{"formula": "Pb3SnSe4", "sg": "No. 123", "xc": "r2SCAN-L", "computed direct band gap [eV]": 0.168}
{"formula": "alpha-zinc pyrovanadate", "sg": "No. 15", "case": "+1.5% shear strain between [010] and [100]", "xc": "r2SCAN", "mean distance to the closest neighbouring atom [Å]": 1.741, "smallest first-neighbour distance of zinc [Å]": 1.938, "distance from Zn to its farthest first-shell neighbor [Å]": 2.096}
{"formula": "Al4ZrTiO10", "sg": "No. 38", "xc": "PBEsol", "volume [Å^3/atom]": 10.6}
{"formula": "YScZn2", "sg": "P4/mmm", "xc": "LDA", "volume [Å^3/atom]": 19.1}
{"formula": "GaAl3N3As", "sg": "No. 156", "case": "-2.4% biaxial strain in the (0001) plane, other dimensions held", "xc": "PBEsol", "remark": "doubtful", "strain energy [meV/atom]": 14.50}
{"formula": "Ta4W2Ti3", "sg": "No. 164", "case": "on the lattice of Ta4W2Mo3", "xc": "PBEsol", "basal-plane resistivity due to electron-phonon scattering at 300 K [micro-ohm cm]": 39.51, "c-axis electron-phonon resistivity at 300 K [micro-ohm cm]": 37.63, "electron-phonon coupling parameter": 0.904, "300 K electron mean free path [nm]": 2.025}
{"formula": "Nb4TiMo", "sg": "No. 164", "xc": "HSE06", "computed band gap [eV]": 0.00}
{"formula": "sphalerite zinc telluride", "case": "+1.5% uniaxial strain along [111]", "experimental value": "unstrained ZnTe (F-43m): volume 28.08 Å³/atom (diffraction)", "xc": "PET-OMat-S (machine-learned potential)", "volume [Å^3/atom]": 29.8}
{"formula": "Ga7N2P4As", "sg": "No. 160", "xc": "PBEsol", "lowest optical-branch frequency at the BZ center (negative for an imaginary mode) [cm^-1]": 41.55}
{"formula": "Au2AgNiIn2", "sg": "No. 5", "case": "+2% biaxial strain in the (010) plane", "xc": "LDA", "computed band gap [eV]": 0.00}
{"formula": "HfTiN2S", "sg": "No. 107", "case": "+1% biaxial strain in the (001) plane", "xc": "LC-ωPBE+SOC", "volume [Å^3/atom]": 18.2}
{"formula": "K2NaLiS2", "sg": "P-4m2", "xc": "PBEsol", "remark": "without LO-TO splitting", "top zone-centre optical mode [cm^-1]": 312}
{"formula": "Ca2Ti2SnSiO10", "sg": "No. 5", "xc": "TM", "computed direct band gap [eV]": 2.970}
{"formula": "La4Ti3O12", "sg": "No. 148", "case": "-1.2% biaxial strain in the (11-20) plane", "xc": "PET-OMat-S (machine-learned potential)", "strain energy [meV/atom]": 3.046, "average in-plane normal stress (+ tensile, − compressive) [GPa]": -3.321}
{"formula": "Sr2MgSb2", "sg": "No. 36", "case": "-1.6% uniaxial strain along [001]", "xc": "AM05", "volume [Å^3/atom]": 33.2}
{"formula": "GaAl3N3P", "sg": "No. 38", "xc": "r2SCAN+D3(BJ)", "enthalpy of formation [eV atom⁻¹]": -0.93}